First-principles data

compound  space group  system  functional  remark  calculated band gap [eV]  lab value
monoclinic SnSSe  C2/m  isolated sheet, N = 2 layers  HSE06@PBE  -  1.54  SnSSe (alloy, P-3m1): band gap = 1.59 eV (nanostructure, diffuse reflectance)
monoclinic InScYN$_{3}$  C2/m  -  PBEsol  -  1.16  -
monoclinic Pt$_{2}$HfSe$_{6}$  C2/m  isolated sheet, N = 2 layers  HSE06@PBE  -  1.05  -
(010)-oriented monoclinic BaS$_{2}$ surface  C2/c  4.8 Å thick film  HSE06@PBE  -  2.95  BaS2 (C2/c): band gap = 2.72 eV (nanostructure, diffuse reflectance)
InGaN2  Cm  (010) surface, 5.0 Å film  PBEsol  -  0.63  In0.5Ga0.5N (alloy, wurtzite, P63mc): band gap = 1.75 eV (film, 295 K, optical absorption)
(110)-oriented MgO surface  -  17.9 Å thick film  PBE+D3  -  2.20  bulk MgO (Fm-3m): band gap = 7.8 eV (direct)
CdSiN2  R3m  (11-20) surface, 6.3 Å film  PBEsol  -  0.74  -
rhombohedral CdSiCl$_{6}$  R3  isolated sheet, N = 2 layers  HSE06  -  5.09  -
GeSi3  P2/m  (100) surface, 19.2 Å film, hydrogen-capped  optB88-vdW  -  0.80  -
MgGe5O6  -  sheet  r2SCAN  -  2.64  -
rock salt YbSe  Fm-3m  -  r²SCAN+rVV10  4f levels left out  2.22  optical gap = 1.5 eV (optical absorption)
monoclinic SnSi$_{2}$O$_{6}$  C2  -  LDA  -  3.35  -